Calculated properties

At the r2SCAN meta-GGA level, Mg3HgTe4 (space group P-43m) shows a cell volume per atom of 34.2 A^3/atom.
According to r2SCAN meta-GGA, LuZn3P3 (space group Cmcm) (no spin) has a cell volume per atom of 18.9 A^3/atom.
At the r2SCAN meta-GGA level, ordered CuGaSe0.5S1.5 (space group C2) shows a cell volume per atom of 19.3 A^3/atom.
At the r2SCAN meta-GGA level, Zr3O (space group R-3c) shows a cell volume per atom of 18.0 A^3/atom. Experimentally, it has a volume of 17.83 Å³/atom (diffraction).
According to r²SCAN+rVV10, SnGa2MgN4 (space group I-42m) has a cell volume per atom of 12.5 A^3/atom.
According to r2SCAN meta-GGA, LaCuO2 (space group P3m1) has a cell volume per atom of 15.4 A^3/atom. Measurements on LaCuO2 (R-3m) find a volume of 18.10 Å³/atom (diffraction).
At the r2SCAN meta-GGA level, Zn4MgY (space group P6/mmm) shows a cell volume per atom of 18.2 A^3/atom.
At the r2SCAN meta-GGA level, GaGe2Sb (space group I-42d) shows a cell volume per atom of 26.0 A^3/atom.
At the r²SCAN+U level, Li4Co3FeP4O16 (space group Pm) shows a cell volume per atom of 10.2 A^3/atom.
At the r²SCAN+rVV10 level, Sc7V9O24 (space group P1) shows a cell volume per atom of 10.9 A^3/atom.
According to HSE06 hybrid DFT, GaBiO4 (space group Cmmm) has a cell volume per atom of 11.6 A^3/atom.
According to r2SCAN meta-GGA, RuAs4 (space group P2_1/c) has a cell volume per atom of 19.3 A^3/atom.
At the r²SCAN+rVV10 level, CdSr2Br6 (space group P-3) shows a cell volume per atom of 28.6 A^3/atom.
At the r2SCAN meta-GGA level, Sc2Se2S (space group C2/m) shows a cell volume per atom of 23.2 A^3/atom.
At the r²SCAN+rVV10 level, Zn5Rb2Sb4 (space group Cmcm) shows a cell volume per atom of 26.2 A^3/atom. Experiment gives it a volume of 26.49 Å³/atom (200 K, diffraction).
At the r2SCAN meta-GGA level, Sn3SrSe4 (space group Pm-3m) shows a cell volume per atom of 28.2 A^3/atom.